Calculated properties

| Compound | Space group | Case | Method | Average volume per atom [Å^3/atom] | lab value |
|---|---|---|---|---|---|
| WMoSe4 | P-3m1 | +1.5% biaxial strain in the (0001) plane | PET-OMAD-S+D3(BJ) (machine-learned potential) | 19.2 | - |
| Ca<sub>3</sub>GeS | Imma | -4.5% [010] uniaxial strain | r2SCAN | 27.7 | - |
| NaLi5P2 | P3m1 | - | PET-OMat-S+D3(BJ) (machine-learned potential) | 14.9 | - |
| antifluorite Ir<sub>2</sub>P | - | - | PBE | 14.5 | volume 14.19 Å³/atom (diffraction) |
| AlBiO3 | R-3 | - | PBE+D3(BJ) | 13.9 | - |
| Hf3ZrN2 | Immm | - | PBE | 15.7 | - |
| LaPt<sub>2</sub>B<sub>2</sub>C | I4/mmm | - | PBE | 13.6 | - |
| Ta<sub>2</sub>Nb<sub>5</sub>N<sub>7</sub> | C2/m | - | PBE | 10.8 | - |
| Cr2Tl | I4/mmm | +0.5% uniaxial strain along [001] | r2SCAN | 14.9 | - |
| CsAgCrF6 | Imma | - | PBE+U | 17.8 | - |
| BaSi | Cmcm | at 1 GPa | SevenNet-l3i5 (machine-learned potential) | 30.8 | BaSi (Cmcm) at ambient pressure: volume 30.97 Å³/atom (diffraction) |
| HfTi<sub>4</sub>C<sub>2</sub>N<sub>3</sub> | R3m | +0.5% equibiaxial strain in (0001) | PET-OMat-S (machine-learned potential) | 10.4 | - |
| ordered Al<sub>0.5</sub>In<sub>0.5</sub>CuO<sub>2</sub> | C2/m | - | MACE-MPA-0 (machine-learned potential) | 12.3 | - |
| LiSbS2 | P4/mmm | - | PBEsol | 19.5 | - |
| Sn2CGe | P-4m2 | at 6 GPa | PET-OMAD-S (machine-learned potential) | 20.2 | - |
| Sc<sub>3</sub>TiO<sub>6</sub> | P-62m | - | r2SCAN | 14.2 | - |
| rock-salt SnTe | Fm-3m | 1.5 GPa | SevenNet-l3i5 (machine-learned potential) | 31.8 | SnTe (Fm-3m) at ambient pressure: volume 31.11 Å³/atom (diffraction) |
| cubic BaTiO<sub>3</sub> | Pm-3m | optimized at 4 GPa from an initial I4/mcm cell | PBEsol | 12.3 | BaTiO3 (Pm-3m) at ambient pressure: volume 12.89 Å³/atom (diffraction) |
| Cu<sub>6</sub>ZnGe | P-6m2 | +1.6% equibiaxial strain in (0001) | PBEsol | 12.3 | - |
| Cs<sub>2</sub>Tl<sub>3</sub>VO<sub>4</sub> | Ibam | - | PBE+U | 32.6 | - |
| Y<sub>3</sub>Sc<sub>4</sub>N<sub>7</sub> | C2/m | -2.4% equibiaxial strain in (001) | PBE | 12.5 | - |
| Ba<sub>2</sub>Hf<sub>7</sub>S<sub>16</sub> | R-3 | - | SevenNet-l3i5+D3(BJ) (machine-learned potential) | 22.2 | - |
| Ba<sub>6</sub>AgIn | P-6m2 | - | MACE-MPA-0 (machine-learned potential) | 46.2 | - |
| ordered NiSi<sub>0.25</sub>Ge<sub>0.75</sub> | Pm | +2% [001] uniaxial strain | PBEsol | 12.9 | - |
| orthorhombic PtSi | Pnma | - | PBEsol | 14.9 | volume 14.79 Å³/atom (diffraction) |
| LiNbO3-type ZnSnO<sub>3</sub> | - | - | rigid-ion Morse (force field) | 11.0 | - |
| ordered Hf<sub>0.25</sub>Ti<sub>0.75</sub>O<sub>2</sub> | C2/m | - | SevenNet-l3i5 (machine-learned potential) | 11.2 | - |
| ordered GaP<sub>0.6</sub>As<sub>0.4</sub> | R3m | +1.2% equibiaxial strain in (0001) | PBE | 22.4 | - |
| ordered YRe<sub>2</sub>Si<sub>0.5</sub>Ge<sub>0.5</sub>C | Amm2 | -3.6% equibiaxial strain in (001) | r2SCAN | 15.2 | - |
| bixbyite In2O3 | Ia-3 | - | SevenNet-l3i5+D3(BJ) (machine-learned potential) | 13.4 | volume 12.94 Å³/atom (diffraction) |
| NiIrZnSi | F-43m | 6 GPa | PET-OMat-S (machine-learned potential) | 12.5 | - |
| CSi<sub>3</sub>O<sub>8</sub> | C2/m | - | r2SCAN | 7.6 | - |